First-principles data

According to PBEsol, Al2Au3Co3 (Fmmm) has a V/N of 13.6 A^3/atom. At the PBE+U level, tetragonal HfO2 shows a calculated smallest direct gap of 4.756 eV. As measured, HfO2 (phase not stated) has a smallest direct gap of 5.9 eV. At the PBEsol level, Cd3SnSe2Te2 (C2/m) ((001) in-plane biaxial strain of -1%) shows a density of states within about 0.2 eV of the Fermi energy of 0.135 states/eV per atom, an E_strained − E_unstrained of 1.826 meV atom⁻¹ and an average in-plane stress (tensile positive) of -1.065 GPa. According to PBE, PtHf4Si3 (Pm) has a V/N of 17.9 A^3/atom. At the revPBE level, a 2D sheet of MoO3 (in-plane εxx = εyy = +0.8%) shows a calculated smallest direct gap of 2.901 eV. According to PBE, ordered NaTa0.5Nb0.5O3 (Fm-3m) has a formation energy from the elements of -2.59 eV atom⁻¹. At the PBEsol level, RuBiO3 (R3c) shows a calculated density of 10.09 g/cc, a mean NN distance of 2.098 Å, an a-axis lattice constant of 5.735 Å, a cell parameter along the c axis of 12.41 Å and a Ru-site bond length averaged over the 6 nearest neighbours of 2.043 Å. At the PBEsol level, AgNaB2H8 (P3m1) shows a CBM effective mass of 0.66 m_0. According to MACE-MPA-0 (machine-learned potential), Ni3Co3Fe2 (P-4m2) has a lowest q = 0 optical phonon frequency ν_opt (minus sign if imaginary) of 142.7 cm^-1. At the PBEsol level, ZrTiO4 (Pmma) (+0.75% uniaxial strain along [010]) shows a directionally averaged hole effective mass (harmonic mean) of 1.722 m_0, an E_strained − E_unstrained of 0.442 meV atom⁻¹ and a uniaxial stress σ (positive in tension) of 1.735 GPa. According to PBE+D3(BJ), ZnMgAsI (P3m1) has an isotropic shear modulus μ (Hill approximation) of 10.81 GPa, an E_VRH of 28.59 GPa, an elastic stiffness c11 of 76.06 GPa, an elastic stiffness c12 of 32.62 GPa and an elastic stiffness c13 of 5.60 GPa. According to MACE-MPA-0 (machine-learned potential), Rh2Sr3O7 (I4/mmm) has a formation energy from the elements of -1.93 eV atom⁻¹. According to PET-OMat-S (machine-learned potential), VCrCSi (R3m) has a formation energy from the elements of -0.32 eV atom⁻¹. According to PBEsol, FeAs (Pnma) (cell parameters taken from FeP) has a net magnetic moment μ of 0.00 μ_B/atom. According to PBEsol, CdHgS2 (P3m1) (+2.4% biaxial strain in the (10-10) plane) has a cell parameter along the c axis of 6.913 Å, a calculated density of 6.097 g/cc, a mean NN distance of 2.549 Å, a shortest bond length from Hg to its first coordination sphere of 2.560 Å, a maximum distance from Hg to its first-shell neighbors of 2.570 Å and a perpendicular strain ε⊥ along the (10-10) normal of -2.715 %. According to PBE, NbZrHf2O8 (P-4m2) (at a pressure of 1.5 GPa) has an a-axis lattice constant of 3.584 Å, a cell parameter along the c axis of 10.35 Å, a calculated density of 8.352 g/cc, a mean NN distance of 2.061 Å and a Nb-site bond length averaged over the 4 nearest neighbours of 2.045 Å. At the LDA+U level, Sn2LaKO6 (Fm-3m) shows a V/N of 12.9 A^3/atom. At the MACE-MPA-0 (machine-learned potential) level, CoIrMn2Ge2 (P-6m2) ((0001) in-plane biaxial strain of -1%) shows an E_strained − E_unstrained of 3.675 meV atom⁻¹ and an average in-plane stress (tensile positive) of -4.405 GPa. At the PBE level, NiPd (P-6m2) (moments aligned ferromagnetically) shows a density of states within about 0.4 eV of the Fermi energy of 1.645 states/eV per atom, a DOS spin polarization near EF of -69.36 % and a maximum atom-resolved spin moment of 0.847 Bohr magnetons. At the MACE-MPA-0 (machine-learned potential) level, TiPbCSn (P3m1) (at a pressure of 1 GPa) shows a V/N of 21.1 A^3/atom. According to LDA, CdCl2 (R-3m) ((0001) in-plane biaxial strain of +1.5%) has a V/N of 23.6 A^3/atom. As measured, unstrained CdCl2 (R-3m) has a volume of 24.94 Å³/atom (diffraction). According to MACE-MPA-0 (machine-learned potential), Al2RhRu (P4/mmm) (under uniaxial strain of -2% in the [110] direction) has an E_strained − E_unstrained of 5.546 meV atom⁻¹ and a uniaxial stress σ (positive in tension) of -6.546 GPa. According to PBE+D3(BJ), WMoS3Se (P3m1) (-2% biaxial strain in the (0001) plane) (remark: doubtful) has a CBM effective mass of 0.48 m_0. According to PBE, TiNbGeSi3 (C222) (remark: doubtful: it includes the strain energy of another functional's geometry) has a formation energy from the elements of -0.49 eV atom⁻¹. At the GW (G0W0 from PBE) level, zinc-blende AlAs (F-43m) shows a calculated smallest direct gap of 2.711 eV. Experimentally, it has a smallest direct gap of 3.14 eV (zincblende, 300 K, transmission). According to PET-OMat-S (machine-learned potential), Sc4Te3 (R-3m) has an elastic stiffness c44 of 40.46 GPa, a Voigt-Reuss-Hill Poisson ratio ν_VRH of 0.304, a polycrystalline longitudinal sound velocity of 4.279 km s⁻¹, a polycrystalline transverse sound velocity of 2.272 km s⁻¹ and a Debye temperature derived from elastic moduli of 254.8 K. According to LDA, ordered NiGe0.25Si0.75 (R3) has a formation energy from the elements of -0.34 eV atom⁻¹. According to r²SCAN, ordered In0.5Ga0.25Al0.25N (Aem2) has a calculated density of 6.077 g/cc, a mean NN distance of 1.964 Å, an a-axis lattice constant of 6.718 Å, a lattice parameter b of 6.677 Å and a cell parameter along the c axis of 9.317 Å. According to LDA, Rb4Ca3CdCl12 (Im-3m) (+1.5% uniaxial strain along [001], other dimensions held) has a CBM effective mass of 0.46 m_0. At the PET-MAD-S 1.6 (machine-learned potential) level, ordered WGe0.5Si0.5O4 (Pmmm) (sheared by +2.25% between the [001] and [100] axes) shows an E_strained − E_unstrained of 2.487 meV atom⁻¹ and a shear component of the stress tensor of 3.553 GPa. According to PBE, NiFeCa2O6 (P4/mmm) (remark: doubtful: it includes the strain energy of another functional's geometry) has a formation energy from the elements of -1.69 eV atom⁻¹. According to MACE-MPA-0 (machine-learned potential), NiMoWAl (F-43m) has a bulk elastic modulus of 200 GPa.